In the lab, FeGaMn2 (tetragonal Heusler (D0_22-type), I4/mmm) shows a saturation moment per atom of 0.1775 μB (5 K, magnetometry). r²SCAN gives cubic FeGaMn2 in F-43m, no. 216 a net magnetization of 1.80 μB per atom.
mTASK gives orthorhombic BiLi9Sb2 in Immm, no. 71 (biaxial ε_∥ = -1.5%, (001) plane) (remark: doubtful) an average electron effective mass of 0.39 m_e.
vdW-DF3-opt2 gives TaSn2S4Se2 in C2/m (remark: doubtful: it includes the strain energy of another functional's geometry) an enthalpy of formation of -0.61 eV per atom.
r²SCAN predicts that Rb2MnFeC6N6 in Fm-3m has a single-crystal elastic constant C11 of 109.9 GPa, a single-crystal elastic constant C12 of 26.97 GPa, a single-crystal elastic constant C44 of -6.22 GPa and a highest spin moment of any atom of 4.372 μ_B.
r²SCAN gives monoclinic O9Pb3Sn2Zr in Cm, no. 8 an enthalpy of formation of -2.01 eV per atom.
BEEF-vdW gives triclinic C12H4I4Se2S4 in P-1, no. 2 an average volume per atom of 21.1 Å3/atom.
r²SCAN gives monoclinic AsCu3S3Se in Cm, no. 8 a shortest S–neighbor distance in the first coordination shell of 2.264 Å and a longest center-to-vertex distance in the S coordination polyhedron of 2.298 Å.
LDA predicts that Pb2Ti4O9F2 in C2/m (+2% biaxial strain in the (010) plane) (remark: doubtful) has a m_h* (harmonic average over directions) of 3.778 m_e.
PET-OMat-S (machine-learned potential) predicts that cubic AlIrSrTi in F-43m, no. 216 has an average volume per atom of 18.5 Å3/atom.
r²SCAN gives rhombohedral Al4GaN2P3 in R3m, no. 160 (biaxial ε_∥ = -0.8%, (10-10) plane) a strain-induced change in total energy of 1.557 meV atom⁻¹ and a half-trace of the in-plane stress tensor (compression negative) of -1.869 GPa.
optB88-vdW gives cubic nickel orthotitanate (Ni2TiO4) in Fd-3m, no. 227 a net magnetization of 0.57 μB per atom.
SOGGA predicts that tetragonal Cu3PTe4 in I-42m, no. 121 has a N(E) within ~0.2 eV of E_F of 0.197 states/eV per atom.
GGA-PBEsol predicts that BeCaO2 in I-42d (+0.5% biaxial strain in the (001) plane) has an average volume per atom of 10.1 Å3/atom.
r²SCAN gives rhombohedral Cd3Pd4 in R-3, no. 148 a N(E) within ~0.4 eV of E_F of 0.346 states/eV per atom.
BEEF-vdW gives cubic IrMn3 in Pm-3m, no. 221 (remark: doubtful) an average volume per atom of 12.0 Å3/atom.
GGA-PBEsol predicts that trigonal disodium hexafluorotitanate (Na2TiF6) in P-31m, no. 162 (remark: without LO-TO splitting) has a maximum zone-center phonon frequency (no LO-TO splitting) of 593 cm^-1.